| compound | space group | case | experiment | theory | result |
|---|---|---|---|---|---|
| Fe3C2Ge | P63/mmc | - | - | PBEsol | net moment 0.30 μB per atom |
| B20 MnSi | P213 | -2.4% [110] uniaxial strain | unstrained MnSi (P213): volume 11.82 Å³/atom (diffraction) | MACE-MPA-0 (machine-learned potential) | volume 11.6 Å³ per atom |